- HfSi₂Ge₃ (Cm, #8): GGA-PBEsol volume 20 Å³/atom
- perovskite RbMnF₃, +0.8% biaxial strain parallel to (001): CHGNet 0.3.0+D3(BJ) (machine-learned potential) volume 16 Å³/atom
- ordered Ta₀.₂₅Nb₀.₇₅O₂ (Pmmm, #47): r²SCAN volume 12 Å³/atom
- MgNb3 (Pm-3n), +1% biaxial strain in the (001) plane: GGA-PBEsol volume 18 Å³/atom
- NbIrCoNi (Pmmm): SevenNet-l3i5 (machine-learned potential) volume 13 Å³/atom
- SiC (P-6m2): PBE+D4 volume 9 Å³/atom; vs observed: SiC (24-layer polytype, R3m): volume 10.37 Å³/atom (diffraction)
- ordered InSe₀.₂₅S₀.₇₅ (P3m1, #156): LDA volume 26 Å³/atom
- paraelectric hexagonal YGaO₃, pressurized to 3 GPa: PET-OMat-S+D3(BJ) (machine-learned potential) volume 12 Å³/atom
- ordered NaBr₀.₇₅Cl₀.₂₅ (Pm-3m, #221), pressurized to 0.5 GPa: BLYP volume 27 Å³/atom
- TaNbO₅ (Pm, #6), pressurized to 8 GPa: GGA-PBE volume 14 Å³/atom
- NaLiSbNbS₆ (R3, #146), [0001] axis strained uniaxially by +4.5%: GGA-PBE volume 26 Å³/atom
- Ni₂Cu₃ (C2/m, #12), -0.75% biaxial strain parallel to (100): EAM (force field) volume 11 Å³/atom